Simulation summary

We ran DFT-PBEsol on WMoCuAl5 (P4/mmm, #123) and found that its minimum optical phonon frequency ω_min at the Γ point (imaginary modes negative) is 97.18 cm⁻¹.
When Ti2VCN2 (P3m1, #156) is calculated with PET-OMat-S (machine-learned potential) (remark: without LO-TO splitting), the highest Γ-point phonon frequency is 655 cm⁻¹.
When half-Heusler ScNiSb is calculated with vdW-DF-cx, the cell volume per atom is 19 Å^3/atom.
When ScAu2Mg (Fm-3m, #225) is calculated with DFT-PBEsol, the elastic tensor component C44 is 55.24 GPa, the ν_H is 0.341, the polycrystalline P-wave velocity is 3.858 km/s, the polycrystalline transverse sound velocity is 1.894 km/s and the Θ_D (elastic) is 241.6 K.
Experiment gives unstrained BaS (Fm-3m) a band gap of 3.78 eV. We ran GW (G0W0@PBE) on rock-salt barium sulfide (Fm-3m, #225) (under biaxial strain of +1.5% in the (111) plane) and found that its calculated electronic band gap is 3.4 eV.
In experiments on unstrained PbTe (cubic, Fm-3m), the band gap is 0.31 eV (298 K). We ran DFT-PBEsol on rock-salt PbTe (Fm-3m) (+2.25% biaxial strain in the (001) plane, other dimensions held) and found that its calculated electronic band gap is 0.7 eV.
When Ti2Ag (I4/mmm, #139) (+3% (001) biaxial strain, out-of-plane dimension fixed) is calculated with DFT-PBEsol, the ρλ perpendicular to the c-axis is 18.56 10⁻¹⁶ Ω m², the ρλ along the c-axis is 10.95 10⁻¹⁶ Ω m² and the ⟨σ_∥⟩ (tension positive) is 6.676 GPa.
Measurements on SrS (Fm-3m) find a band gap of 4.3 eV (face-centred cubic). We ran hybrid DFT (HSE06) on rock-salt SrS (Fm-3m) and found that its calculated electronic band gap is 3.4 eV.
When CdSnS2 (P-6m2) is calculated with hybrid DFT (HSE06), the calculated electronic band gap is 0.0 eV.
When potassium tetrabromopalladate(II) (P4/mmm, #123) (+3% strain applied along the [001] axis) is calculated with DFT-PBEsol, the E_strain is 1.480 meV per atom and the σ (uniaxial, tension positive) is 0.510 GPa.
We ran DFT-PBE on TaMo2 (I4/mmm, #139) and found that its density of electronic states g(E) within roughly 0.2 eV on either side of the Fermi level is 0.437 states/eV per atom and its Fermi-surface average of v_F is 7.728 10⁵ m/s.
We ran vdW-DF-cx on B1 titanium carbide and found that its density of electronic states g(E) within roughly 0.2 eV on either side of the Fermi level is 0.149 states/eV per atom, its orientationally averaged unscreened plasma frequency is 3.595 eV and its ρ_0λ averaged over transport directions is 23.54 10⁻¹⁶ Ω m².
As measured, unstrained BP (F-43m) has a volume of 11.68 Å³/atom (diffraction). We ran r²SCAN+D3(BJ) on wurtzite BP (P63mc) (+2% biaxial strain in the (0001) plane) and found that its cell volume per atom is 12 Å^3/atom.
Measurements on RbBr (Fm-3m) find a highest zone-centre phonon of 88 cm⁻¹ (film, far-infrared transmission). We ran DFT-PBEsol on B2 rubidium bromide (remark: without LO-TO splitting) and found that its highest Γ-point phonon frequency is 75 cm⁻¹.
We ran DFT (LDA) on RuTi2C2N (P-3m1, #164) and found that its density of electronic states g(E) within roughly 0.2 eV on either side of the Fermi level is 0.638 states/eV per atom.
We ran DFT-PBE on tetragonal lanthanum dicarbide (I4/mmm, #139) (4 GPa) and found that its density of electronic states g(E) within roughly 0.2 eV on either side of the Fermi level is 0.327 states/eV per atom and its Fermi-surface average of v_F is 7.396 10⁵ m/s.
In the lab, AlH3 (R-3c) at ambient pressure shows an optical gap of 3.72 eV (powder, UV-vis diffuse reflectance absorption edge). When AlH3 (R-3c) (at 1.5 GPa) is calculated with HSE06@PBE, the calculated lowest direct band-gap energy E_dir is 3.999 eV.
We ran PBE+D3(BJ) on GaAlPSb (Pmm2, #25) (-3.6% strain applied along the [010] axis) and found that its cell volume per atom is 24 Å^3/atom.
Measurements on BeO (P63mc) find a band gap of 10.6 eV. We ran hybrid DFT (HSE06) on wurtzite beryllium oxide and found that its calculated electronic band gap is 9.5 eV.
We ran optB86b-vdW on CuPd (Pm-3m) (on the lattice of BePd) (remark: doubtful) and found that its density of electronic states g(E) within roughly 0.2 eV on either side of the Fermi level is 0.632 states/eV per atom.
When ScYAlN3 (P3m1) is calculated with PW91, the heat of formation is -1.5 eV per atom.
We ran MACE-MPA-0 (machine-learned potential) on TaMo (P4/nmm, #129) ((2+2) SL) and found that its cell volume per atom is 17 Å^3/atom.
Measurements on Pt (Fm-3m) find a bulk modulus of 278 GPa. We ran DFT-PBEsol on Pt (Fm-3m) and found that its bulk modulus K is 290 GPa.
We ran PBE+D3 on InAl2P2As (I-4m2, #119) (remark: without LO-TO splitting) and found that its highest Γ-point phonon frequency is 421 cm⁻¹.
When GeC (R-3m) is calculated with optB86b-vdW, the electron effective mass is 0.31 m_0.
When GePdSi (P4/nmm, #129) is calculated with DFT-PBE, the density of electronic states g(E) within roughly 0.2 eV on either side of the Fermi level is 0.478 states/eV per atom.
Experiment gives unstrained Li (Im-3m) a plasma energy of 6.4 eV (Drude fit to optical data) and a plasma energy of 6.4 eV (by fitting optical data). When Li (Im-3m) (-3% biaxial strain in the (001) plane) is calculated with WC, the density of electronic states g(E) within roughly 0.2 eV on either side of the Fermi level is 0.483 states/eV per atom, the Fermi-surface average of v_F is 8.320 10⁵ m/s, the orientationally averaged unscreened plasma frequency is 6.743 eV, the intraband plasma frequency ω_p (E ∥ ab) is 6.756 eV, the intraband plasma frequency ω_p (E ∥ c) is 6.719 eV and the ρ_0λ averaged over transport directions is 9.383 10⁻¹⁶ Ω m².
When 2H-tin disulfide (under biaxial strain of -0.8% in the (0001) plane) is calculated with PBE+D3(BJ), the cell volume per atom is 22 Å^3/atom.
When Hf3WAl2C2 (P3m1, #156) is calculated with DFT-PBEsol, the heat of formation is -0.6 eV per atom.
When L12 PtCu3 is calculated with PBE+SOC, the density of electronic states g(E) within roughly 0.2 eV on either side of the Fermi level is 0.468 states/eV per atom.
We ran DFT (r2SCAN) on Cu3Au-type Pt3Sn (under biaxial strain of -1% in the (001) plane) and found that its theoretical density is 18.06 g/cm^3, its nearest-neighbor distance averaged over all atoms is 2.818 Å, its minimum first-shell distance around Sn is 2.818 Å, its maximum first-shell Sn–neighbour separation r_max is 2.850 Å and its strain along the (001) plane normal is 1.276 %.
When PbS (Fm-3m) is measured, the highest zone-centre phonon is 65 cm⁻¹ (at 300 K). When galena (PbS) (Fm-3m) is calculated with DFT-PBEsol (remark: without LO-TO splitting), the highest Γ-point phonon frequency is 71 cm⁻¹.